Calculated properties

D022 TaAl3 in I4/mmm / r2SCAN+D4 / lattice constant a: 3.826 angstrom / lattice constant c: 8.483 angstrom [experimental value: a = 3.84, c = 8.56 Å (DO22)]
cubic perovskite KMnF₃ / PBEsol / second-order elastic constant C33: 120 GPa / second-order elastic constant C44: 23.2 GPa / second-order elastic constant C66: 23.2 GPa [experimental value: C44 25.6 GPa (cubic, single crystal, Brillouin scattering)]
rock-salt PbTe in Fm-3m / vdW-DF-cx / lattice constant a: 6.465 angstrom [experimental value: a = 6.46 Å (single crystal, 300 K)]
Zn2Te3O8 in C2/c / revPBE (remark: it relaxed far from the starting structure) / volume per atom: 18.2 Å3/atom [experimental value: volume 14.82 Å³/atom (diffraction)]
calcite-type ZnCO₃ / PET-MAD, Reuss's bound at 300 K, on a structure that the potential relaxed and DFT didn't / K_0: 116 GPa [experimental value: bulk modulus 124 GPa (compression equation of state)]
3R-LaCuO₂ / LDA (remark: the highest polar mode's) / TO(Γ) frequency: 651 cm-1
GdCd₄O(BO₃)₃ in Cm, No. 8 / r2SCAN+D4 / lattice constant a: 7.913 angstrom / b lattice parameter: 15.659 angstrom / lattice constant c: 3.518 angstrom / unit cell parameter beta: 100.04 deg
uraninite (UO₂) / HSE06+D3 / spin moment of uranium: 1.70 μB [experimental value: ordered moment 1.74 μB (fluorite, for U)]
SnP₂S₆ in R3, No. 146, structure relaxed with r2SCAN+rVV10 / DD-RSH-CAM with spin-orbit coupling / calculated band gap: 2.58 eV [experimental value: band gap 2.3 eV (layered rhombohedral R3, single crystal, UV-Vis-NIR transmission)]
SrMn2As2 in P-3m1 / HSEsol / spin moment of manganese: 4.27 μB [experimental value: ordered moment 3.6 μB (trigonal CaAl2Si2-type, for Mn, neutron diffraction)]
BaHgSe₂ (barium mercury selenide) in Pmc2₁, No. 26 / r2SCAN0 / calculated band gap: 2.43 eV [experimental value: band gap 1.56 eV (optical diffuse reflectance spectroscopy)]
CsLaP₄O₁₂ in P2₁, No. 4, geometry optimized with r2SCAN / HISS / calculated lowest direct bandgap: 8.11 eV
lacunar spinel GaNb₄S₈ / BLYP / spin moment of niobium: 0.00 μB
body-centered orthorhombic BeH₂ / optB86b-vdW / volume per atom: 7.7 Å3/atom [experimental value: volume 8.09 Å³/atom (diffraction)]
Pd2HfGa in Fm-3m / AM05 / formation enthalpy: -0.76 eV atom⁻¹
Ca₂N (calcium nitride) in R-3m, No. 166 / vdW-DF-cx / lattice constant a: 3.563 angstrom / lattice constant c: 19.008 angstrom [experimental value: a = 3.624, c = 19.1 Å (powder diffraction)]
ottemannite Sn2S3 in Pnma / PBE+D3 / volume per atom: 23.0 Å3/atom [experimental value: volume 23.28 Å³/atom (diffraction)]
Sm₄GaSbS₉ in Aea2, No. 41 / rVV10 / lattice constant a: 13.827 angstrom / b lattice parameter: 14.187 angstrom / lattice constant c: 14.373 angstrom [experimental value: a = 13.64, b = 13.983, c = 14.166 Å (293 K, diffraction, on the paper's own axes)]
stannite-type Cu₂CoSnS₄ / r2SCAN+D3 / lattice constant a: 5.345 angstrom / lattice constant c: 10.652 angstrom [experimental value: a = 5.399 Å (tetragonal)]
NdAlGe (neodymium aluminum germanide) in I4₁md, No. 109 / MS2 / longitudinal sound speed c_l: 5.19 km/s / transverse sound velocity: 3.14 km/s / T_Debye: 369 K
Sr₂YbNbO₆ (strontium ytterbium niobium oxide) in P2₁/c, No. 14 / PBE0 (remark: in its own antiferromagnetic order) / net magnetic moment μ: 0.00 μB per atom
RhSb₃ (rhodium antimonide) in Im-3, No. 204, geometry optimized with r2SCAN / PBEsol with its own U and V / calculated band gap: 0.00 eV
uvarovite (Ca₃Cr₂Si₃O₁₂) / r2SCAN / E_coh: 6.14 eV atom⁻¹
orthorhombic BaBr₂ / optB86b-vdW / calculated lowest direct bandgap: 4.18 eV